DFT results

crystal & space group & case & measured & functional & remark & result \\
\hline
Bi$_3$Te$_4$ & P-3m1 & - & - & optB86b-vdW & - & computed band gap 0.0 eV \\
MnNi4 & I4/m & interstitial Ne & - & r2SCAN meta-GGA & with the framework broken & binding energy (BE) of one additional Ne atom -7.22 eV \\
LaCu2Sb2 & P4/nmm & - & - & r2SCAN+rVV10 & - & elastic shear modulus 27 GPa; Young's modulus E 73 GPa \\
Ag$_6$TcF$_{12}$ & R-3 & - & - & r2SCAN meta-GGA & - & V/N 15 Å3/atom \\
CaZn$_2$N$_2$ & P-3m1 & - & band gap 1.9 eV (crystalline CaZn2N2, powder, 300 K, optical absorption) & HSE06 hybrid DFT & - & computed band gap 1.9 eV \\
BaNb$_4$O$_{11}$ & P6$_3$22 & (11-20) slab & - & r2SCAN meta-GGA & perhaps lowered by a distortion & surface formation energy 0.9 J/m^2 \\
Na$_2$MgBr$_2$Cl$_2$ & Pbam & - & - & r2SCAN+rVV10 & - & theoretical density 2.98 g/cm^3; decomposition energy (negative if stable) 43 meV atom⁻¹; cohesive energy E$_c$ 3.32 eV/atom \\
Ag$_2$HgSiSe$_2$S$_2$ & C2 & - & - & DD-RSH-CAM with spin-orbit coupling & - & computed band gap 1.6 eV \\
C-type Sc$_2$O$_3$ & - & - & density 3.864 g/cm³ (cubic, 298 K), cohesive energy 7.03 eV per atom (with the zero-point motion left in, extrapolated to 0 K, from enthalpies of formation and atomisation) & r2SCAN meta-GGA & - & theoretical density 3.85 g/cm^3; decomposition energy (negative if stable) -898 meV atom⁻¹; cohesive energy E$_c$ 7.17 eV/atom \\
Ga$_5$SnSb$_3$Te & P1 & - & - & r2SCAN+rVV10 & - & theoretical density 5.53 g/cm^3; decomposition energy (negative if stable) 20 meV atom⁻¹; cohesive energy E$_c$ 3.14 eV/atom \\
K$_{16}$ZrSi$_7$Se$_8$S$_{16}$ & Cm & - & - & HSE06 hybrid DFT & - & computed band gap including spin-orbit coupling 3.27 eV \\
Zr$_3$Ni$_3$N & Fd-3m & (1 1 1) slab, NSP calculation & - & r2SCAN meta-GGA & - & surface formation energy 1.9 J/m^2 \\